Simulation summary

We ran PBEsol on MoNi6Al (space group P4/mmm) and found that its lowest ω_opt(Γ) (< 0 if imaginary) is 155.5 cm^-1.
When InGa5As6 (space group P-4m2) is calculated with PBEsol, the lowest ω_opt(Γ) (< 0 if imaginary) is 44.58 cm^-1, the isotropic average of the lattice thermal conductivity tensor at 300 K is 18.82 W/mK, the κ_lat ⊥ c at 300 K is 20.96 W/mK, the κph ∥ c at 300 K is 14.55 W/mK and the direction-averaged lattice contribution to the thermal conductivity at 300 K with every element isotopically pure is 19.01 W/mK.
When Cu2Tl2Se3S (space group C2) (P = 4 GPa) is calculated with r2SCAN, the lowest ω_opt(Γ) (< 0 if imaginary) is 41.63 cm^-1.
We ran PET-MAD-S 1.6 (machine-learned potential) on TaNb3V4Al4 (space group Pmm2) (under biaxial strain of -0.5% in the (001) plane) and found that its lowest ω_opt(Γ) (< 0 if imaginary) is 94.24 cm^-1.
We ran r2SCAN on LaBS3 (space group C2/m) and found that its lowest ω_opt(Γ) (< 0 if imaginary) is 72.12 cm^-1, its orientationally averaged electronic relative permittivity εr,∞ is 6.825 and its directionally averaged long-wavelength refractive index is 2.612.
We ran r2SCAN on Fe4AsP (space group Imma) (remark: not the ground state) and found that its lowest ω_opt(Γ) (< 0 if imaginary) is -105.5 cm^-1.
Measurements on unstrained MgMoO4 (C2/m) find a refractive index of 1.82 (powder, at 589 nm, least principal value, grain immersion in white light). We ran PBEsol on wolframite-type MgMoO4 (space group P2/c) (under biaxial strain of -3.6% in the (001) plane) and found that its lowest ω_opt(Γ) (< 0 if imaginary) is 108.7 cm^-1, its orientationally averaged electronic relative permittivity εr,∞ is 5.072 and its directionally averaged long-wavelength refractive index is 2.252.
When Ti2MoZr6N3 (space group C2/m) (-1% uniaxial deformation along [010]) is calculated with r2SCAN, the lowest ω_opt(Γ) (< 0 if imaginary) is 81.01 cm^-1.